DFT results

[DFT-PBEsol] InAuSn (F-43m): elastic Debye temperature = 152.5 K
[DFT-PBEsol] Pd2Ag2Al (Fmmm): volume = 15.1 Å³ per atom
[DFT (r2SCAN)] Zn4SeS2Te (I-4): mean electronic relative permittivity = 6.346, long-wavelength refractive index (mean over directions) = 2.519, birefringence (extraordinary less ordinary index) = 0.012
[hybrid DFT (HSE06)] SrN6 (Fddd), at 2.5 GPa: lowest optical phonon at the zone centre (negative if imaginary) = 51.00 cm⁻¹
[DFT (r2SCAN)] In6Te3Se2S (P1) (remark: doubtful: it includes the strain energy of another functional's geometry): energy of mixing from In2TeSe and In2TeS in the Cm structure = -0.316 meV/atom
[rev-vdW-DF2] Ni2As (P4/nmm) (remark: doubtful: it includes the strain energy of another functional's geometry): formation energy = -0.22 eV per atom
[PET-OMat-S+D3(BJ) (machine-learned potential)] In4PAsSb2 (Pmm2), -0.5% biaxial strain parallel to (001): volume = 30.8 Å³ per atom
[MS-PBEl] Mg4Sb2O (I4/mmm): hole mass (harmonic mean over directions) = 0.331 m_e
[DFT (r2SCAN)] Rb2Na2SeTe (P4mm): mean electronic relative permittivity = 3.710, long-wavelength refractive index (mean over directions) = 1.926, birefringence (extraordinary less ordinary index) = -0.012
[DFT (r2SCAN)] calcite (CaCO3), +2.25% biaxial strain parallel to (10-10) (remark: without LO-TO splitting): highest zone-center phonon = 1435 cm⁻¹; vs observed: CaCO3 (calcite, R-3c): highest zone-centre phonon 1440 cm⁻¹ (powder, film, micro-Raman)
[DFT (r2SCAN)] PtRh3 (P4/mmm), on the lattice of PtAu3: resistivity from phonons at 300 K (in the basal plane) = 24.14 μΩ cm, resistivity from phonons at 300 K (along c) = 28.66 μΩ cm, electron-phonon coupling constant λ = 0.946, electrons' mean free path at 300 K = 2.197 nm
[DFT-PBEsol] Cu3PSe4 (P-43m), -1% biaxial strain parallel to (001): volume = 20.0 Å³ per atom; vs observed: unstrained Cu3PSe4 (Pmn21): volume 20.39 Å³/atom (diffraction)
[HISS] Pb3HgSn2Te6 (Amm2): volume = 32.8 Å³ per atom
[DFT-PBEsol] AlCoIrNi (Pmmm): formation energy = -0.33 eV per atom
[vdW-DF-cx] Na2ThAs2 (P-3m1), +2.4% biaxial strain parallel to (11-20): computed smallest direct gap = 1.481 eV
[optB88-vdW] SnGe3Si6 (I-4m2): volume = 22.9 Å³ per atom